crystal, symmetry, system, method, volume [Å³/atom], observed
BaAg2SnSe4, I222, +1.5% uniaxial strain along [001], MACE-MPA-0+D3(BJ) (machine-learned potential), 27.3, "unstrained BaAg2SnSe4 (I222): volume 27.81 Å³/atom (298 K, diffraction)"
OsSb2, Pnnm, -, DFT (PBE), 22.0, volume 21.26 Å³/atom (diffraction)
Zr₂Ti₂Si₃Ge, "Pm, no. 6", -, DFT (PBEsol), 16.2, -
Bi₂RuAlO₆, "C2/m, no. 12", -, DFT (PBEsol), 11.7, -
GaAlO₃, "R32, no. 155", "ordering with R32 symmetry, 75% of pairs unlike", SevenNet-l3i5 (machine-learned potential), 9.4, -
In2GaAlO6, R3, -, SevenNet-0 (machine-learned potential), 11.2, -
CdZnO₂, "Cm, no. 8", (001) in-plane biaxial strain of +1%, DFT (PBEsol), 13.9, -
Cs3PtO2, P42/mnm, -, DFT (PBE), 30.3, -
AlB₇N₈, "Cm, no. 8", 4 GPa, PET-OMAD-S+D3(BJ) (machine-learned potential), 8.3, -
Ga₄Al₃Sb₇, "R3m, no. 160", -, DFT (PBEsol), 28.9, -
HfTi₃N₄, "Pm-3m, no. 221", -, SevenNet-l3i5 (machine-learned potential), 10.2, -
CaLa₂Ti, "P-3m1, no. 164", -, DFT (PBE), 32.5, -
Ge2Si, C2/m, at 4 GPa, DFT (PBE), 21.6, -
AlInO₃, "R3c, no. 161", 5 GPa, DFT (PBE), 10.2, -
Ta₂CGe, "R-3m, no. 166", -, PET-MAD-S 1.6 (machine-learned potential), 14.2, -
Ti₂CoNiSi₂, "Amm2, no. 38", (010) in-plane biaxial strain of +1.5%, MACE-MPA-0 (machine-learned potential), 13.2, -
ZrSnSSe₃, "P3m1, no. 156", (0001) in-plane biaxial strain of -1%, DFT-LDA, 23.5, -
LiBiHfTiO₆, "F-43m, no. 216", 12 GPa, DFT (PBEsol), 11.6, -
CdHgSbCl, P3m1, at 0.5 GPa, PET-OMAD-S (machine-learned potential), 32.5, -
Fe3CoPtNi, P4mm, -0.5% biaxial strain in the (001) plane, DFT (PBEsol), 11.7, -
FeIrNi₂, "Fm-3m, no. 225", -, SevenNet-0 (machine-learned potential), 11.8, -
Ca₂AuN, "Fm-3m, no. 225", 7.5 GPa, MACE-MPA-0 (machine-learned potential), 18.2, Ca2AuN (Cmcm) at ambient pressure: volume 19.89 Å³/atom (diffraction)
Re₃Mn₃Pt₂, "P-6m2, no. 187", -, DFT-LDA, 13.0, -
HgZnS2, P3m1, -, r2SCAN meta-GGA, 22.7, -
TiVO₄, "P-42₁m, no. 113", +1.5% [110] uniaxial strain, SevenNet-l3i5 (machine-learned potential), 10.6, -
fcc Au, -, -, DFT (PBEsol), 17.0, "volume 16.88 Å³/atom (293 K, diffraction)"
SnSi₅C₆, "P3m1, no. 156", -, DFT (PBEsol), 11.2, -
MgGeN2, R3m, -, DFT (PBEsol), 12.0, -
Fe₂Co₃Pt₃, "P4mm, no. 99", -, PET-OMat-S (machine-learned potential), 13.0, -
BaSrZrTiO6, F-43m, -1% biaxial strain in the (001) plane, DFT (PBE), 13.5, -
Mg₃CdZn₄O₈, "Pm, no. 6", (001) in-plane biaxial strain of +1.2%, SevenNet-0 (machine-learned potential), 13.0, -
CdZn₃Se₂Te₂, "Pm, no. 6", (001) in-plane biaxial strain of -2.4%, r2SCAN meta-GGA, 26.2, -